Computed values

Formula & Symmetry & System & Method & Remark & Result & lab value \\
\hline
tetragonal Pb3CdSe4 & I4/mmm & pressurized to 2 GPa & M06-SX & - & calculated min. direct gap 0.636 eV & - \\
L12 TiPd3 & - & uniaxial [111] strain of -3.6%, laterally clamped & r2SCAN & - & mean NN distance 2.690 Å; minimum first-shell distance around Ti 2.690 Å; maximum distance from Ti to its first-shell neighbors 2.756 Å & - \\
trigonal Sc3TaSn2 & P-3m1 & - & r2SCAN & - & formation energy -0.44 eV atom⁻¹ & - \\
tetragonal SnPd2Cu & P4/mmm & - & PBEsol & - & formation energy -0.40 eV atom⁻¹ & - \\
trigonal PdNi3Au3In3 & P3m1 & -1.6% equibiaxial strain in (0001) & PBEsol & - & calculated band gap 0.00 eV & - \\
triclinic C4N5Te3 & P-1 & pressurized to 4.5 GPa & rVV10 & - & mean density of states in a window of roughly ±0.4 eV centred on EF 0.207 states/eV per atom & - \\
cubic PuNi3 & Pm-3m & - & r2SCAN & doubtful & mean density of states in a window of roughly ±0.2 eV centred on EF 1.574 states/eV per atom; spin polarisation near the Fermi level 93.12 %; Voigt–Reuss–Hill shear modulus 14.64 GPa; Young's modulus E in the Hill approximation 42.41 GPa; elastic stiffness constant C11 185.2 GPa; elastic stiffness constant C12 112.3 GPa & - \\
tetragonal PBr5 & P4/nmm & - & rev-vdW-DF2 & - & calculated band gap 0.00 eV & - \\
hexagonal WNi3 & P6_3/mmc & +2.4% equibiaxial strain in (11-20) & PBEsol & - & mean density of states in a window of roughly ±0.2 eV centred on EF 0.914 states/eV per atom; strain energy 17.88 meV/atom; mean in-plane stress (negative in compression) 10.47 GPa & - \\
In2MnZnF6 & Fm-3m & -2% uniaxial strain along [110] & PBEsol & - & largest local spin magnetic moment μ_spin 4.522 Bohr magnetons; magnetocrystalline anisotropy K per atom (K > 0 for an easy axis) 0.000 meV/atom; magneto-crystalline anisotropy energy (MAE) per volume (positive values favour an easy axis) -0.002 MJ/m³; element-resolved orbital moment for the most magnetic element 0.000 Bohr magnetons; strain energy 1.328 meV/atom; uniaxial stress (+ tensile, − compressive) -1.298 GPa & - \\
TaNb3Mo3Al & R3 & -1.5% biaxial strain in the (11-20) plane & r2SCAN & - & average volume per atom 16.5 Å³ per atom & - \\
orthorhombic KAgO2 & Pmmm & (001) plane strained biaxially by -3%, remaining dimensions unchanged & HSE06 & - & CBM effective mass 0.70 mₑ & - \\
trigonal SnPt3Te8 & P-3m1 & -1% equibiaxial strain in (0001) & SG4 & - & mean density of states in a window of roughly ±0.4 eV centred on EF 0.417 states/eV per atom & - \\
tetragonal C4H8I4Sn & P-42_1c & - & optPBE-vdW & - & average volume per atom 19.6 Å³ per atom & volume 19.25 Å³/atom (298 K, diffraction) \\
tetragonal SrLaRu2Ge2 & P4mm & +2.25% shear deformation between [100] and [001] & HSE06 & - & calculated band gap 0.00 eV & - \\
trigonal ordered CrS1.5Se0.5 & P3m1 & +1% equibiaxial strain in (0001) & HSE12 & - & calculated band gap 0.61 eV & - \\
hexagonal Ni7Sn & P-6m2 & -1.2% equibiaxial strain in (0001) & SCAN+rVV10 & - & mean density of states in a window of roughly ±0.2 eV centred on EF 0.883 states/eV per atom; spin polarisation near the Fermi level -58.12 %; largest local spin magnetic moment μ_spin 0.811 Bohr magnetons & - \\
hexagonal Sr3Mg3In2Ga & P-62m & - & SOGGA & - & formation energy -0.31 eV atom⁻¹ & - \\
orthorhombic ordered MgTe0.2Se0.8 & Immm & - & HSE12 & - & calculated band gap 1.87 eV & - \\
orthorhombic Y4PtGa3 & Imm2 & - & r2SCAN & - & calculated band gap 0.00 eV & - \\
triclinic Pb4H6Cl10Si4 & P-1 & - & LDA & doubtful & harmonic mean of the directional hole effective masses 1.795 mₑ & - \\
monoclinic SrWO4 & P2/c & under uniaxial strain of -1.5% in the [001] direction & mBEEF & doubtful & CBM effective mass 2.97 mₑ & - \\
rhombohedral TiNbC & R3m & - & r2SCAN & - & mean density of states in a window of roughly ±0.4 eV centred on EF 0.665 states/eV per atom & - \\
orthorhombic MnFe5Co6 & Cmmm & - & HSE06 & doubtful: it includes the strain energy of another functional's geometry & formation energy 0.10 eV atom⁻¹ & - \\
tetragonal Ga5Sn3 & P4/mmm & - & HSE06 & doubtful: it relaxed to a cell whose proportions differ from the given one's by over 8% & calculated band gap 0.00 eV & - \\
MgMn3SeSTe2 & Cm & - & MACE-MPA-0 (machine-learned potential) & - & Voigt–Reuss–Hill shear modulus 15.48 GPa; Young's modulus E in the Hill approximation 41.68 GPa; polycrystalline Poisson's ratio ν (Hill average) 0.346; polycrystalline longitudinal sound velocity 4.047 km/s; aggregate shear-wave velocity VS 1.962 km/s; Debye temperature from elastic wave velocities 214.5 K & - \\
CuAgAl2S2Te2 & P1 & P1 order with 58% unlike pairs & r2SCAN & - & mass density 4.697 g/cm³; mean NN distance 2.397 Å; cell length a 6.976 Å; lattice constant b 7.021 Å; lattice constant c 8.229 Å & - \\
Ti2CrIr2NiGa2 & P-4m2 & - & PET-OMat-S (machine-learned potential) & - & incompressibility 190 GPa & - \\
monoclinic SbO2IF8 & P2_1/c & - & rVV10 & - & average volume per atom 14.0 Å³ per atom & volume 14.60 Å³/atom (diffraction) \\
cubic Y2Si2O7 & Fd-3m & uniaxial [110] strain of +1%, laterally clamped & PBEsol & - & strain energy 1.215 meV/atom; uniaxial stress (+ tensile, − compressive) 4.043 GPa & - \\
orthorhombic Hf3Pd4Si4 & Immm & - & PBEsol & - & average volume per atom 15.6 Å³ per atom & - \\
trigonal Cs2NaCrI6 & P-3m1 & - & PBEsol & - & formation energy -1.22 eV atom⁻¹ & - \\